Compound & Symmetry & Case & Method & Calculated band gap [eV] & experimental value \\
\hline
MnBr$_2$ & C2/m & - & DFT-PBE & 1.7 & MnBr2 (P-3m1): band gap 5.1 eV (film, 2 layers, 1.7 K, scanning tunnelling spectroscopy) \\
ordered ZnSe$_{0.5}$S$_{0.5}$ & P3m1 & P3m1 ordering, 25% unlike pairs & HSE06@PBE & 2.6 & - \\
MgY$_4$ScFe$_2$ & R-3m & - & MS2 & 0.0 & - \\
BaZnAsF & P4/nmm & - & HSE06@PBE & 0.9 & - \\
4H-ZnS & P63mc & - & mBJ & 3.8 & band gap 3.85 eV (4H) \\
ordered Ge$_{0.75}$Si$_{0.25}$O$_2$ & Cmmm & lattice parameters set to Sn$_3$SiO$_8$ values & DFT-PBEsol & 0.0 & - \\
Na$_3$NbO$_8$ & I-42m & - & DFT-PBE & 2.8 & - \\
Cu$_3$PAs & P-6m2 & - & optB88-vdW & 0.0 & - \\
Sn2SSe & Pmn21 & at 6 GPa & r²SCANh & 1.0 & - \\
InScAlN$_3$ & P3m1 & - & DFT-r2SCAN & 2.1 & - \\
InAl$_2$P$_3$ & Pmm2 & - & GW (G₀W₀@PBEsol) & 2.1 & - \\
wurtzite GaN & P63mc & - & GW (G₀W₀@PBE) & 2.9 & band gap 3.4 eV (wurtzite, at Γ) \\
GeSiO4 & I-4 & -0.75% biaxial strain in the (110) plane & DFT-PBE & 4.5 & - \\
Cd$_5$S$_2$SeTe$_2$ & I-4m2 & +1.2% [001] uniaxial strain & DFT-PBE & 0.3 & - \\
LiOH & R3m & -4.5% [0001] uniaxial strain & GW (G₀W₀@PBE) & 7.8 & - \\
SnPbZr$_2$O$_6$ & Pmm2 & - & HSE06@PBE & 2.5 & - \\